DFT results

PBE gives tin on the lead site in B1 lead sulphide (substitution level 1/16) a unit-cell edge length a of 6.006 Å, a mean dopant-site bond length (CN = 6) of 2.966 Å and a change in average atomic volume of -0.437 %.
PBE gives antifluorite dirubidium selenide an atomic volume of 45 Å^3/atom. As measured, it has a volume of 42.97 Å³/atom (diffraction).